At the DFT-r2SCAN level, W3Li2 in I4/mmm shows a volume of 15.9 Å³ per atom. At the DFT-PBEsol level, KO2Sc in R3m shows a volume of 13.6 Å³ per atom. At the PET-MAD-S 1.6 (machine-learned potential) level, AgGaGe2Sr in I-4m2 shows a volume of 21.6 Å³ per atom. According to SG4, Ge2Si5Sn in P-42m (+1% uniaxial strain along [001]) has a volume of 22.1 Å³ per atom. At the DFT (LDA) level, Mo2SSe2Te in Pm (-2% biaxial strain in the (001) plane) shows a volume of 19.4 Å³ per atom. At the DFT-r2SCAN level, Zn3Cu in P63/mmc shows a volume of 13.2 Å³ per atom. According to PET-OMAD-S (machine-learned potential), Mg2Y in I4/mmm (remark: doubtful: it relaxed to a cell whose proportions differ from the given one's by over 8%) has a volume of 25.2 Å³ per atom. In the lab, Mg2Y (P63/mmc) shows a volume of 25.65 Å³/atom (diffraction). According to PET-OMat-S (machine-learned potential), GeSi2 in P-3m1 has a volume of 21.4 Å³ per atom. At the SevenNet-0 (machine-learned potential) level, SrPbO3 in R-3 shows a volume of 16.5 Å³ per atom. As measured, SrPbO3 (Pnma) has a volume of 14.54 Å³/atom (diffraction). According to DFT-r2SCAN, K3O4V in I-42m (+2% biaxial strain in the (001) plane) has a volume of 20.2 Å³ per atom. When unstrained K3O4V (I-42m) is measured, the volume is 17.82 Å³/atom (diffraction). At the DFT-PBEsol level, La2LiS8Y3 in P1 shows a volume of 20.8 Å³ per atom. According to BLYP, Si3C in C2/m has a volume of 15.9 Å³ per atom. According to PET-MAD-S 1.6 (machine-learned potential), H6IrK2Na in Fm-3m has a volume of 13.0 Å³ per atom. At the MS1 level, C3N6Sc2 in C2/m shows a volume of 11.1 Å³ per atom. According to rVV10, AlGa7S8 in P3m1 (+1% uniaxial strain along [11-20]) has a volume of 22.5 Å³ per atom. According to DFT-HSE06, BaGa2Mg4Si in P4/mmm has a volume of 24.1 Å³ per atom. According to HISS, GaSiTi in Cmcm (+2.4% biaxial strain in the (001) plane) has a volume of 15.1 Å³ per atom. At the SevenNet-l3i5 (machine-learned potential) level, Cd4SSe2Te in Pc shows a volume of 30.4 Å³ per atom. According to DFT-r2SCAN, AgB2CuS4 in I-4 (-1.2% biaxial strain in the (100) plane) has a volume of 15.0 Å³ per atom. According to r²SCAN+D3(BJ), F2O6Sb2Zr in P-3m1 has a volume of 14.8 Å³ per atom. According to r²SCAN+SOC, Ag2Ga4HgLa2Zn in C222 has a volume of 20.9 Å³ per atom. At the SevenNet-l3i5 (machine-learned potential) level, Li2MgTiSe4 in I-4 shows a volume of 25.6 Å³ per atom. At the DFT-PBEsol level, AsAuCa in P-6m2 shows a volume of 22.2 Å³ per atom. At the optB88-vdW level, Hg3Se2Te in Imm2 shows a volume of 33.2 Å³ per atom. According to DFT-PBEsol, Cd3Se3TeZn in P3m1 has a volume of 28.1 Å³ per atom. According to r²SCAN+SOC, Rh9Sb2Ti in P-3m1 has a volume of 14.7 Å³ per atom. According to r²SCAN+rVV10, 3R-NbSe2 has a volume of 22.2 Å³ per atom. As measured, it has a volume of 21.62 Å³/atom (diffraction). At the DFT (LDA) level, Ag2LiNbS2Se2 in P2 shows a volume of 25.7 Å³ per atom. According to r²SCAN+D4, CuAlCOCl4 in P-1 (+1% uniaxial strain along [100]) has a volume of 23.2 Å³ per atom. In the lab, unstrained CuAlCOCl4 (P-1) shows a volume of 24.41 Å³/atom (298 K, diffraction). According to DFT-PBEsol, double perovskite Ba2InO6Ta has a volume of 14.1 Å³ per atom. According to DFT-PBEsol, Al5NbPtTi in Pmm2 has a volume of 15.5 Å³ per atom. At the DFT-HSE06 level, orthorhombic GdO3Sc (+2% uniaxial strain along [100]) shows a volume of 12.6 Å³ per atom. Experimentally, unstrained GdO3Sc (Pnma) has a volume of 12.47 Å³/atom (diffraction).